A sheet of CaZnCl4 was studied in r2SCAN meta-GGA, where its conduction band minimum below the vacuum level equals 3.62 eV.
FeV2NbO8 [C2/m] was studied in PET-OMat-S (machine-learned potential) (remark: not the ground state), where its GH equals 91.01 GPa and its Hill Young's modulus EH equals 237.4 GPa.
LaBiAl2O6 [P42/mcm] was studied in revTPSS (remark: doubtful: it includes the strain energy of another functional's geometry), where its energy relative to the I-42m ordering equals 2.721 meV/atom.
Within PET-OMAD-S (machine-learned potential), Mg2CdZnTe4 [P1] is found to have a ΔEf of -0.60 eV/atom.
Within optB88-vdW, NbW [Cmmm] (-0.75% uniaxial strain along [010]) is found to have a D(E) averaged from about 0.2 eV below to about 0.2 eV above EF of 0.609 states/eV per atom, an avg. Fermi velocity vF of 7.750 10⁵ m/s, an E(ε) − E(0) of 0.628 meV/atom and a uniaxial stress (tension positive) of -1.529 GPa.
Within r2SCAN meta-GGA, ordered PbZr0.5Ti0.5O3 [Pmm2] (remark: doubtful) is found to have a directionally averaged hole effective mass (harmonic mean) of 0.560 m₀.
Within DFT (PBE), CoAg2Cu [R3m] (-3% uniaxial strain along [0001]) is found to have an average volume per atom of 14.6 Å^3/atom.
Within DFT (PBE), CdZn2Se2Te [Imm2] is found to have a D(E) averaged from about 0.2 eV below to about 0.2 eV above EF of 0.198 states/eV per atom.
ScPdC2 [P4/nmm] was studied in DFT (PBE), where its ΔEf equals -0.12 eV/atom.
Sn3N4 [P31c] was studied in r2SCAN meta-GGA, where its average volume per atom equals 16.9 Å^3/atom.
Ni was studied in DFT (PBE), where its c12 equals 156.8 GPa, its c44 equals 129.0 GPa and its largest local spin magnetic moment μ_spin equals 0.640 Bohr magnetons. In experiments on Ni (Fm-3m), the C12 is 151 GPa, the C44 is 118.5 GPa (single crystal, magnetically saturated) and the ordered moment is 0.62 μB (for Ni, neutron scattering).
ordered Ba0.5Sr0.5ZrS3 [P-6m2] (at 1 GPa) was studied in DFT (PBEsol), where its volume change equals -1.971 %.
Within DFT (PBEsol), Cu3Se2Te [P3m1] is found to have a lattice parameter a of 3.962 Å, a unit-cell edge length c of 17.91 Å, a D_calc of 6.498 g/cm³, a mean nearest-neighbor separation of 2.423 Å, a minimum first-shell coordination distance d_min of Te of 2.501 Å and a distance from tellurium to the furthest atom in its first coordination sphere of 2.654 Å.
Ag2TaSbO6 [R-3] was studied in DFT (PBE), where its electron effective mass m* equals 0.29 m₀.
Within DFT (PBEsol), PtInAl [F-43m] (+3.6% biaxial strain in the (001) plane) is found to have a D(E) averaged from about 0.2 eV below to about 0.2 eV above EF of 0.394 states/eV per atom, an avg. Fermi velocity vF of 10.46 10⁵ m/s, an E(ε) − E(0) of 21.58 meV/atom and an average in-plane stress (tensile positive) of 5.136 GPa.
NbSi2C3 [P3m1] (-1.2% biaxial strain in the (11-20) plane) was studied in PET-OMat-S (machine-learned potential), where its average volume per atom equals 11.6 Å^3/atom.